Calculated properties

Within PET-OMAD-S (machine-learned potential), cubic Y2PtAg (space group No. 225) is found to have a volume of 21.4 Å³/atom.
Within r2SCAN, rhombohedral ScSbO3 (space group No. 160) is found to have a volume of 14.9 Å³/atom.
rhombohedral SrIrGe2 (space group No. 166) was studied in MACE-MPA-0 (machine-learned potential), where its volume equals 21.8 Å³/atom.
hexagonal Y2Cu2Te (space group No. 187) was studied in PET-OMat-S (machine-learned potential), where its volume equals 23.3 Å³/atom.
Within r2SCAN+rVV10, orthorhombic Zr4AgCu (space group No. 65) is found to have a volume of 20.2 Å³/atom.
Within r2SCAN+rVV10, tetragonal TaRu2Ag (space group No. 119) is found to have a volume of 15.0 Å³/atom.
trigonal SrMg2As2 (space group No. 164) (+3% uniaxial deformation along [0001]) was studied in PET-OMAD-S (machine-learned potential), where its volume equals 25.0 Å³/atom.
MgLaAgIn (space group F-43m) was studied in LDA, where its volume equals 23.2 Å³/atom.
Within rev-vdW-DF2, rhombohedral Cu2TeBr6 (space group No. 148) (+1.2% uniaxial deformation along [1-100]) is found to have a volume of 28.7 Å³/atom.
Within mBEEF, NaO (space group P63/mmc) is found to have a volume of 12.2 Å³/atom. In experiments on NaO (P-62m), the volume is 12.40 Å³/atom (diffraction).
tetragonal CsCaAs (space group No. 129) was studied in PET-OMAD-S (machine-learned potential), where its volume equals 35.7 Å³/atom.
tetragonal Sc3PtIn2 (space group No. 123) was studied in PBEsol, where its volume equals 20.2 Å³/atom.
Co2NiGa3 (space group P4/mmm) was studied in r2SCAN+rVV10, where its volume equals 11.6 Å³/atom.
Within PBEsol, tetragonal TiVMo6 (space group No. 123) is found to have a volume of 15.0 Å³/atom.
hexagonal LuTaN2 (space group No. 194) was studied in MACE-MPA-0 (machine-learned potential), where its volume equals 11.5 Å³/atom.
Within LDA, tetragonal SnPbTi2O6 (space group No. 99) (remark: doubtful: it relaxed to a cell whose proportions differ from the given one's by over 8%) is found to have a volume of 12.2 Å³/atom.